Computed values

At the optB88-vdW level, HfWS$_4$ in No. 12 (remark: doubtful: it includes the strain energy of another functional's geometry) shows an enthalpy of formation of -1.21 eV atom⁻¹.

At the r2SCAN+D3(BJ) level, ordered W$_{0.25}$Mo$_{0.75}$S$_2$ in No. 25 (+2% biaxial strain in the (010) plane) shows a strain energy E$_s$ of 12.18 meV per atom and a mean biaxial stress (tension positive) of 5.504 GPa.

According to PBE, Li$_3$NO$_4$ in No. 62 has a lowest ω$_{opt}$(Γ) (< 0 if imaginary) of 97.63 cm-1.

At the PET-OMat-S (machine-learned potential) level, InAu2Sb3 in P3m1 (remark: without LO-TO splitting) shows a highest phonon wavenumber at q = 0 (without LO–TO splitting) of 159 cm-1.

According to PBEsol, NbMo in No. 221 has a second-order elastic constant C$_{44}$ of 69.51 GPa, a polycrystalline Poisson's ratio ν (Hill average) of 0.332, a speed of sound (longitudinal, polycrystalline) of 6.099 km s⁻¹, a shear sound speed (polycrystalline) of 3.061 km s⁻¹ and a Debye temperature from elastic wave velocities of 402.1 K. As measured, Nb0.5Mo0.5 (alloy, bcc, Im-3m) has a Debye temperature of 380 K (calorimetric).

At the GW (G0W0@PBE) level, ordered MoSe$_{1.5}$Te$_{0.5}$ in No. 156 (remark: doubtful) shows a calculated VBM–CBM gap of 0.96 eV. Measurements on MoSe1.5Te0.5 (alloy, P63/mmc) find an optical gap of 1.42 eV (1 layer, photoluminescence peak).

At the PBE level, TiVGe2 in Pmm2 shows a volume of 15.4 Å3/atom.

According to LDA, InCl in Cmcm (-2.4% uniaxial strain along [010]) has a calculated smallest valence-to-conduction band gap at the same k-point of 1.088 eV.

According to SevenNet-0 (machine-learned potential), NaLaHfSnO$_6$ in No. 216 has an enthalpy of formation of -2.65 eV atom⁻¹.

At the PBEsol level, W$_2$CoB$_2$ in No. 71 (+0.5% uniaxial strain along [100]) shows a density of states within about 0.2 eV of the Fermi energy of 0.478 states/eV per atom, a strain energy E$_s$ of 0.316 meV per atom and an axial stress under uniaxial loading (tensile positive) of 2.191 GPa.

According to PBEsol, HfNbTi$_2$Si$_4$ in No. 47 (-1% biaxial strain in the (001) plane) has a density of states within about 0.2 eV of the Fermi energy of 0.528 states/eV per atom, a strain energy E$_s$ of 1.593 meV per atom and a mean biaxial stress (tension positive) of -1.722 GPa.

At the r2SCAN level, CsCl-type AuZn (remark: without LO-TO splitting) shows a highest phonon wavenumber at q = 0 (without LO–TO splitting) of 137 cm-1.

At the HSE06 level, 4H-carborundum in No. 186 (+0.8% biaxial strain in the (11-20) plane) shows a calculated VBM–CBM gap of 3.08 eV. As measured, unstrained SiC (4H, P63mc) has a band gap of 3.1 eV (298 K).

According to non-SCC DFTB (tight binding), willemite-II trisilicon tetranitride has an energy difference ΔE with respect to the P63/m phase of 18.68 meV per atom.

At the PBE level, Ta5Ge3 in I4/mcm (+1% uniaxial strain along [110]) shows a volume of 16.9 Å3/atom.

At the PBEsol level, Al$_3$B$_3$N$_5$As in No. 8 shows an effective mass of electrons of 0.54 mₑ.

At the PBE level, diamond cubic Si in Fd-3m shows a volume of 20.5 Å3/atom. In experiments on it, the volume is 20.02 Å³/atom (298 K, diffraction).

At the PET-OMAD-S (machine-learned potential) level, NaW$_7$ in No. 115 (-1.5% biaxial strain in the (110) plane) shows a strain energy E$_s$ of 7.817 meV per atom and a mean biaxial stress (tension positive) of -5.321 GPa.

According to HSE06@PBE, cadmium monosulfide in No. 186 (on the lattice of CdSe) has a calculated VBM–CBM gap of 1.84 eV. In experiments on unstrained CdS (wurtzite, P63mc), the band gap is 2.53 eV (300 K).

At the PBEsol level, CuGaSn$_2$O$_6$ in No. 146 (remark: doubtful) shows a density of states within about 0.2 eV of the Fermi energy of 0.184 states/eV per atom.

According to PBEsol, Re$_2$WMoO$_{12}$ in No. 99 (-0.8% biaxial strain in the (001) plane) (remark: doubtful) has a strain energy E$_s$ of 3.159 meV per atom.

At the PBE level, B$_3$NP$_2$ in No. 156 (+1.5% uniaxial strain along [11-20]) shows a hole effective mass (harmonic mean over directions) of 0.348 mₑ, a strain energy E$_s$ of 2.057 meV per atom and an axial stress under uniaxial loading (tensile positive) of 4.545 GPa.

At the PBEsol level, ordered AlAs$_{0.5}$Sb$_{0.5}$ in No. 115 shows a hole effective mass (harmonic mean over directions) of 0.188 mₑ.

According to HSE06@PBE, Cd$_3$Pb$_2$Se$_4$Te in No. 8 has a calculated VBM–CBM gap of 1.59 eV.

At the LDA level, InLiO in No. 123 (+4.5% biaxial strain in the (110) plane, other dimensions held) shows a density of states within about 0.2 eV of the Fermi energy of 0.179 states/eV per atom.

At the PET-OMat-S (machine-learned potential) level, TiWCo$_6$ in No. 123 (+1.5% biaxial strain in the (001) plane) shows a volume of 11.6 Å3/atom.

According to vdW-DF2, Sn3SiO8 in R-3 (+1.6% biaxial strain in the (0001) plane) has a calculated VBM–CBM gap of 0.97 eV.

At the PBEsol+U level, Bi$_2$RuAlO$_6$ in No. 123 shows a density of states within about 0.2 eV of the Fermi energy of 0.366 states/eV per atom.

According to PBEsol, ordered Mg$_{0.75}$Zn$_{0.25}$O in No. 166 (at 9 GPa) has a lattice parameter a of 2.943 Å, a length of lattice vector c of 28.75 Å, a mass density of 4.671 g cm⁻³, an avg. NN distance r$_{NN}$ of 2.072 Å, a shortest Mg–neighbor distance in the first coordination shell of 2.060 Å and a maximum first-shell bond length around magnesium of 2.077 Å.

According to SCAN, CsFe$_2$SiAs in No. 107 (spins ferromagnetic) has a total magnetic moment per atom of 0.54 μB/atom.

According to PBEsol, Al$_4$PSbAs$_2$ in No. 82 (+1.6% biaxial strain in the (110) plane) has a volume of 24.2 Å3/atom.

According to LDA, silver chromium dioxide in No. 12 (+0.75% biaxial strain in the (010) plane) has a total magnetic moment per atom of 0.00 μB/atom.